Calculated properties

Calculations on AuPt2Hf3 in P4/mmm with PBEsol yield a mean atomic volume of 18.2 Å^3/atom.
With LAK, we obtain for Mn2La2O3Te2 in Immm a maximum site-projected spin moment of 4.345 Bohr magnetons.
Calculations on GaInI6 in C2 with HSE06+D3(BJ) yield a lowest zone-center optical phonon frequency (negative if imaginary) of 45.10 cm-1.
With HSE06, we obtain for Zn3Cd2S2Te3 in R3m (pressure: 0.5 GPa) a volume change of -0.959 %.
With PBEsol, we obtain for AlPt2TiSr in I-4m2 a mean atomic volume of 19.8 Å^3/atom.
With PBEsol, we obtain for La6AsP3Se2 in C2 ((100) biaxial strain, ε = +2.4%) (remark: without LO-TO splitting) a highest optical phonon frequency at Γ of 248 cm-1.
Calculations on AlGe in Cmc2_1 with r²SCAN yield a cell length a of 3.007 Å, a lattice parameter b of 7.941 Å, a lattice parameter c of 7.232 Å, a ρ of 3.832 g/cc and a mean distance to the closest neighbouring atom of 2.484 Å.
Calculations on cubic perovskite calcium ferrate(IV) with HSE12 yield a mean atomic volume of 10.7 Å^3/atom.
Experimentally, AlPO4 (I-4) has a volume of 12.94 Å³/atom (diffraction). With r²SCAN+D4, we obtain for aluminum phosphate (AlPO4) in I-4 a mean atomic volume of 14.8 Å^3/atom.
With PBEsol, we obtain for Zn2Mg3O5 in R-3m ((0001) biaxial strain, ε = +0.8%) a mean atomic volume of 9.6 Å^3/atom.
Calculations on Rb2K2SeSO6 in P3m1 with r²SCAN yield a formation enthalpy of -1.73 eV/atom.
Calculations on In4GeSb2S in I-42m with SCAN (remark: doubtful: it includes the strain energy of another functional's geometry) yield a formation enthalpy of -0.23 eV/atom.
Calculations on Bi2SiO5 in Cmc21 with LDA (remark: doubtful: it includes the strain energy of another functional's geometry) yield a formation enthalpy of -2.19 eV/atom.
Calculations on RhHfAs in F-43m (same cell size and shape as TiRhAs) with HSE06 yield a calculated band gap Eg of 1.77 eV.
With PBEsol, we obtain for Ag2MnZrSe4 in Fmm2 a formation enthalpy of -0.47 eV/atom.
With PBEsol, we obtain for Al3RuW2 in P6_3/mmc an elastic stiffness c33 of 416.8 GPa, an elastic stiffness c44 of 121.9 GPa, a polycrystalline Poisson's ratio ν (Hill average) of 0.257, an isotropic aggregate VP of 5.940 km/s, a shear sound speed (polycrystalline) of 3.398 km/s and a Debye characteristic temperature from elastic data of 464.0 K.
With HSE06, we obtain for NiCuMoTi3 in I4/mmm a calculated band gap Eg of 0.00 eV.
Calculations on NiRu2Ti in P4/mmm with HSE03 (remark: without LO-TO splitting) yield a highest optical phonon frequency at Γ of 254 cm-1.
With PET-OMat-S (machine-learned potential), we obtain for CoCa2O3 in P-3m1 an isotropic shear modulus μ (Hill approximation) of 60.42 GPa, a VRH-averaged elastic modulus E of 155.1 GPa, an elastic stiffness c11 of 201.8 GPa, an elastic stiffness c12 of 97.15 GPa, an elastic stiffness c13 of 66.30 GPa and an elastic stiffness c33 of 211.6 GPa.
With PET-OMat-S (machine-learned potential), we obtain for Pt2Rh in Immm (remark: without LO-TO splitting) a highest optical phonon frequency at Γ of 170 cm-1.
With rSCAN, we obtain for HgZn2MgTe4 in Pm a calculated band gap Eg of 0.99 eV.
Calculations on Pt5Ta in Cmmm (pressure: 2 GPa) with r²SCAN yield a cell length a of 3.923 Å, a lattice parameter b of 11.81 Å, a lattice parameter c of 3.998 Å, a ρ of 20.74 g/cc, a mean distance to the closest neighbouring atom of 2.733 Å and a min. Ta–1NN distance of 2.712 Å.
Calculations on Ni2VSi2 in P4/mbm with PET-OMat-S (machine-learned potential) yield a lowest zone-center optical phonon frequency (negative if imaginary) of 119.6 cm-1.
With HSE06, we obtain for Mg3Pt2Au in P4/mmm (-0.75% biaxial strain in the (110) plane) a lowest zone-center optical phonon frequency (negative if imaginary) of 59.51 cm-1.